DFT results

At the EAM (force field) level, AgCu3Al [R3m] (remark: without LO-TO splitting) shows a highest optical phonon frequency at Γ of 273 cm-1. At the SevenNet-0 (machine-learned potential) level, Ru6BSi2 [P-62m] (remark: without LO-TO splitting) shows a highest optical phonon frequency at Γ of 530 cm-1. At the r²SCAN level, B2 CoAl [Pm-3m] (-0.5% (110) biaxial strain) (remark: without LO-TO splitting) shows a highest optical phonon frequency at Γ of 358 cm-1. At the PBEsol+D3(BJ) level, wurtzite GaAs [P63mc] (remark: without LO-TO splitting) shows a highest optical phonon frequency at Γ of 275 cm-1. In experiments on GaAs (P63mc), the highest zone-centre phonon is 267 cm⁻¹ (nanostructure, Raman scattering at room temperature). At the PET-MAD-S 1.6 (machine-learned potential) level, ZrVCSn [Pmm2] (remark: without LO-TO splitting) shows a highest optical phonon frequency at Γ of 677 cm-1. According to RPBE, ZrVN2 [P-3m1] (-4.5% (0001) biaxial strain) (remark: without LO-TO splitting) has a highest optical phonon frequency at Γ of 571 cm-1. At the r²SCAN level, ZrTiO4 [P2/c] (remark: without LO-TO splitting) shows a highest optical phonon frequency at Γ of 814 cm-1. When ZrTiO4 (zirconium titanate, Zr/Ti disordered, Pbcn) is measured, the highest zone-centre phonon is 790 cm⁻¹ (powder, Raman spectroscopy). At the GFN1-xTB (tight binding) level, CuPt-type InGaP2 (remark: without LO-TO splitting) shows a highest optical phonon frequency at Γ of 344 cm-1. As measured, InGaP2 (alloy, F-43m) has a highest zone-centre phonon of 372 cm⁻¹ (infrared transmission). According to MACE-MPA-0+D3(BJ) (machine-learned potential), trigonal Se [P3221] (-3.6% biaxial strain in (0001), no Poisson relaxation) (remark: doubtful: it relaxed to a cell whose proportions differ from the given one's by over 8%; without LO-TO splitting) has a highest optical phonon frequency at Γ of 189 cm-1. Experimentally, unstrained Se (trigonal selenium, P3121) has a highest zone-centre phonon of 237 cm⁻¹ (single crystal, A1, Raman). At the GFN1-xTB (tight binding) level, HfTi5C2N2 [C2] (remark: without LO-TO splitting) shows a highest optical phonon frequency at Γ of 524 cm-1. According to PBE, rock-salt TiN [Fm-3m] (+2% (001) biaxial strain) (remark: without LO-TO splitting) has a highest optical phonon frequency at Γ of 522 cm-1. At the r²SCAN level, L10 NiCu (remark: without LO-TO splitting) shows a highest optical phonon frequency at Γ of 288 cm-1. At the PBE level, NbCuCo2 [P4/mmm] (remark: without LO-TO splitting) shows a highest optical phonon frequency at Γ of 263 cm-1. At the r²SCAN level, cubic Laves phase CaPd2 (external pressure of 12 GPa) (remark: without LO-TO splitting) shows a highest optical phonon frequency at Γ of 307 cm-1. According to PBEsol, CaCuP [P63/mmc] (uniaxial strain ∥ [0001]: -1.5%) (remark: without LO-TO splitting) has a highest optical phonon frequency at Γ of 311 cm-1. According to SevenNet-0 (machine-learned potential), PbSi3 [R3m] (on the lattice of SnSi3) (remark: without LO-TO splitting) has a highest optical phonon frequency at Γ of 479 cm-1. At the MACE-MPA-0 (machine-learned potential) level, CrTiZrN3 [P3m1] (remark: without LO-TO splitting) shows a highest optical phonon frequency at Γ of 483 cm-1. At the LDA level, GaAlN2 [P3m1] (remark: without LO-TO splitting) shows a highest optical phonon frequency at Γ of 716 cm-1. At the rigid-ion Morse (force field) level, SnGeO4 [Cmmm] (+4.5% strain along [100], no Poisson relaxation) (remark: without LO-TO splitting) shows a highest optical phonon frequency at Γ of 867 cm-1. According to PBEsol, InGaAlAs3 [P3m1] (keeping the InGaAlP3 lattice) (remark: without LO-TO splitting) has a highest optical phonon frequency at Γ of 400 cm-1. At the GFN1-xTB (tight binding) level, WMoS4 [P-6m2] (external pressure of 1 GPa) (remark: without LO-TO splitting) shows a highest optical phonon frequency at Γ of 448 cm-1. According to GFN1-xTB (tight binding), InGaN2 [P3m1] (remark: without LO-TO splitting) has a highest optical phonon frequency at Γ of 465 cm-1. At the MACE-MPA-0 (machine-learned potential) level, K2SbNbO6 [Fm-3m] (remark: without LO-TO splitting) shows a highest optical phonon frequency at Γ of 800 cm-1. According to PET-OMAD-S (machine-learned potential), half-Heusler TiCoAs [F-43m] (+1.5% shear strain between [001] and [110]) (remark: without LO-TO splitting) has a highest optical phonon frequency at Γ of 284 cm-1. According to SevenNet-l3i5 (machine-learned potential), MnHg [Pm-3m] (keeping the MnPd lattice) (remark: without LO-TO splitting) has a highest optical phonon frequency at Γ of 159 cm-1. At the r2SCAN+D3(BJ)-ATM level, Sc4InN5 [C2/m] (remark: without LO-TO splitting) shows a highest optical phonon frequency at Γ of 615 cm-1. According to PET-OMat-S+D3(BJ) (machine-learned potential), wurtzite AlSb [P63mc] (remark: without LO-TO splitting) has a highest optical phonon frequency at Γ of 325 cm-1. As measured, AlSb (F-43m) has a highest zone-centre phonon of 319 cm⁻¹ (infrared reststrahlen reflectivity). At the PET-OMat-S (machine-learned potential) level, Co2Ni2AlSi7 [Fmm2] (remark: without LO-TO splitting) shows a highest optical phonon frequency at Γ of 392 cm-1. According to r²SCAN, RuNi [P4/mmm] (applied [001]–[100] shear of +4.5%) (remark: without LO-TO splitting) has a highest optical phonon frequency at Γ of 253 cm-1. At the PBE level, BaPbTi2O6 [Pmm2] (remark: without LO-TO splitting) shows a highest optical phonon frequency at Γ of 706 cm-1. According to GFN1-xTB (tight binding), NbWMo2S8 [Pmm2] (remark: without LO-TO splitting) has a highest optical phonon frequency at Γ of 426 cm-1. According to MACE-MPA-0 (machine-learned potential), Rb3K3Ag2O2 [P4mm] (remark: without LO-TO splitting) has a highest optical phonon frequency at Γ of 240 cm-1.